[SevenNet-l3i5 (machine-learned potential)] CrAu₄ [C2/m, no. 12], +3% equibiaxial strain in (001): volume = 18 Å³ per atom
[DFT (r2SCAN)] AgInSe₂ [P3m1, no. 156]: volume = 28 Å³ per atom; vs experiment: AgInSe2 (I-42d): volume = 27.27 Å³/atom (diffraction)
[DFT (LDA)] γ'-MoC [P63/mmc], at 4 GPa: volume = 10 Å³ per atom
[DFT (r2SCAN)] Ba₂AlTaO₆ [Fm-3m, no. 225], uniaxial [001] strain of +1.5%: density = 7.535 g/cm³, mean distance to the nearest neighbour = 2.145 Å, shortest distance from Ta to its first shell of neighbours = 2.012 Å, longest distance from Ta to its first shell of neighbours = 2.022 Å, mean transverse strain = -0.471 %
[DFT (r2SCAN)] GeSiO₄ [I4₁md, no. 109], uniaxial [110] strain of +2%: energy relative to the unstrained cell = 2.690 meV/atom, uniaxial stress, positive in tension = 5.074 GPa
[DFT (PBEsol)] CdIn₂S₄ [I-4, no. 82] (remark: doubtful): electron effective mass = 0.18 electron masses; vs experiment: CdIn2S4 (phase not stated): electron mass = 0.19 m_e (70 to 500 K, Hall and Seebeck effects)
[hybrid DFT (HSE06)] Ti₂TaGeSi₅ [C2, no. 5]: volume = 14 Å³ per atom
[DFT (PBEsol)] FrAuS [Cmcm] (remark: without LO-TO splitting): highest zone-center phonon = 351 cm⁻¹
[rSCAN] GaTaO₄ [Cmmm, no. 65]: electron effective mass = 0.66 electron masses
[rMS-RPBEl] MgAs₂ [I4₁22, no. 98]: hole mass (harmonic mean over directions) = 0.333 m_e
[MACE-MPA-0 (machine-learned potential)] Ag2Cu2Sn [I4mm] (remark: without LO-TO splitting): highest zone-center phonon = 161 cm⁻¹
[DFT (r2SCAN)] ScAgIn [Amm2, no. 38]: formation energy = -0.4 eV per atom
[DFT (r2SCAN)] Ta₂Al₃Sn [Fmmm, no. 69]: formation energy = 0.0 eV per atom
[DFT (LDA)] KGeH3 [P21/m]: electron effective mass = 0.67 electron masses
[TM] ZrNb₃CN₃ [Amm2, no. 38]: calculated band gap = 0.0 eV
[Stillinger-Weber (force field)] Cd5S3Se2 [R3m]: volume = 26 Å³ per atom
[DFT (PBEsol)] SrYZn₄ [Immm, no. 71]: lowest optical phonon at the zone centre (negative if imaginary) = -41.73 cm⁻¹
[hybrid DFT (HSE06)] Hf₃Sn [Pm-3m, no. 221]: density of states within about 0.2 eV of the Fermi level = 0.526 states/eV per atom, mean Fermi velocity = 3.861 10⁵ m/s
[DFT (PBEsol)] Cs₄Na₄Po₃Te [I4mm, no. 107]: volume = 41 Å³ per atom
[DFT (r2SCAN)] K₂AgSb [Cmcm, no. 63]: calculated band gap = 1.4 eV
[DFT (LDA)] FeB-type TiSi [Pnma], +1% biaxial strain in the (001) plane: density of states within about 0.2 eV of the Fermi level = 0.316 states/eV per atom, energy relative to the unstrained cell = 2.978 meV/atom, mean in-plane stress, positive in tension = 3.360 GPa
[DFT (r2SCAN)] D019 MoIr₃, +1.5% equibiaxial strain in (0001): volume = 15 Å³ per atom; vs experiment: unstrained MoIr3 (P63/mmc): volume = 14.29 Å³/atom (diffraction)
[PBE0+SOC] KLu2NbO6 [C2/m]: volume = 13 Å³ per atom
[HISS] MnAlPb [I4mm, no. 107] (remark: doubtful: it relaxed to a cell whose proportions differ from the given one's by over 8%): magnetic moment = 1.4 μB per atom
[SCAN] In₃Al₄P₆As [R3m, no. 160]: calculated smallest direct gap = 1.855 eV
[PBEsol0] Cs₂MoOF₅ [I4mm, no. 107], -3.6% equibiaxial strain in (001): largest spin moment on one atom = 0.524 μB, energy relative to the unstrained cell = 4.221 meV/atom, mean in-plane stress, positive in tension = -0.938 GPa
[hybrid DFT (HSE06)] KSmSe2 [R-3m]: magnetic moment = 1.2 μB per atom
[DFT (r2SCAN)] Sc3Ru2Ni [P4/mmm]: lattice constant a = 3.201 Å, lattice constant c = 9.406 Å, density = 6.816 g/cm³, mean distance to the nearest neighbour = 2.734 Å
[DFT (r2SCAN)] Ba₂Nb₂O₇ [C2/m, no. 12] (remark: without LO-TO splitting): highest zone-center phonon = 890 cm⁻¹
[DFT (PBEsol)] Ca2FeO3 [Immm], on the lattice of Sr2FeO3 (remark: doubtful): largest spin moment on one atom = 2.386 μB
[SCAN0] Ga₂AlSb₃ [I-4m2, no. 119], uniaxial [100] strain of +2.4%: calculated band gap = 1.4 eV
[DFT (PBEsol)] SrAg₂Al [R3m, no. 160]: formation energy = -0.2 eV per atom